r²SCAN gives Mn3Fe2Si3 (P63/mcm, hexagonal) a theoretical band gap of 0.00 eV.
r²SCAN gives a (112)-oriented surface of Ti6MnRu5 (Immm, orthorhombic) (ISPIN = 1) a work function of 3.90 eV.
r²SCAN gives Mn6AlGe (C2/m, monoclinic) a bulk modulus of 76 GPa.
r²SCAN gives KNaSO4 (P3m1, trigonal) a formation energy of -2.00 eV per atom.
r²SCAN gives a (110)-oriented surface of MgWRu2 (Fm-3m, cubic) a surface energy of 2.64 J/m².
r²SCAN predicts that the (11-22) surface of Ti5Sn3O (P63/mcm) has a surface energy of 1.33 J/m².
r²SCAN predicts that BaSi6N8 (Imm2, orthorhombic) has a volume of 12.0 Å³ per atom.
r2SCAN+rVV10 predicts that a (30-1)-oriented surface of TeCl (C2/m, monoclinic) has a surface energy of 0.17 J/m².
In experiments on GaN (P63mc), the formation enthalpy is -160 kJ/mol (298 K, thermochemical tables). r2SCAN+rVV10 predicts that zinc blende GaN (F-43m, cubic) has a formation energy of -0.71 eV per atom.
AFQMC on cohesion (against r2SCAN+rVV10) predicts that BaSn3S4 (R-3m, rhombohedral) has a correction by AFQMC to the cohesive energy of -0.02 eV per atom.
r²SCAN predicts that double perovskite NaBa2IO6 has a shear modulus of 54 GPa and a Young's modulus of 134 GPa.
AFQMC on cohesion (with the RPA's size correction) gives CuMg2GaS4 (I-42m) a cohesive energy by AFQMC of 3.93 eV per atom and a share of the cohesive energy that comes from correlation of 35 %.
r²SCAN gives NdNiSn (Pnma, orthorhombic) a shear modulus of 36 GPa and a Young's modulus of 94 GPa.
Experiment gives MgSe (zincblende, F-43m) a band gap of 4.0 eV. HSE predicts that B1 MgSe has a theoretical least direct gap of 3.52 eV.
When Ni3Sb (Pmmn) is measured, the formation enthalpy is -75.3 kJ/mol, or -0.195 eV/atom (δ). r²SCAN gives Ni3Sb (Pmmn) a formation energy of -0.10 eV per atom.
r²SCAN predicts that sulvanite Cu3VS4 has a shear modulus of 28 GPa and a Young's modulus of 70 GPa.